DFT results

MACE-MPA-0+D3(BJ) (machine-learned potential) predicts that LuOBiS2 (P4/nmm, no. 129) has a bulk modulus of 66 GPa.
PET-OMat-S (machine-learned potential) predicts that NbW6 (Fmmm, no. 69) (+0.5% uniaxial strain along [001]) has an energy relative to the unstrained cell of 0.364 meV/atom and a uniaxial stress, positive in tension of 1.473 GPa.
PBEsol+D3(BJ) gives MgSnO2 (P4/nmm, no. 129) a computed band gap of 1.42 eV.
PBE gives Be5Zn (P6/mmm) a formation energy of 0.13 eV per atom.
PW91 gives Ti3Mo2N5 (R-3m, no. 166) a density of states within about 0.2 eV of the Fermi level of 0.499 states/eV per atom.
PBEsol predicts that HfZrTi2O8 (Pm, no. 6) has a formation energy of -3.34 eV per atom.
PET-OMat-S (machine-learned potential) predicts that MoN (P63/mmc, no. 194) has a volume of 10.1 Å³ per atom. When MoN (P63mc) is measured, the volume is 10.01 Å³/atom (diffraction).
MACE-MPA-0 (machine-learned potential) predicts that CdZnS2 (P-4m2, no. 115) (-3% uniaxial strain along [100]) has an energy relative to the unstrained cell of 4.436 meV/atom and a uniaxial stress, positive in tension of -2.064 GPa.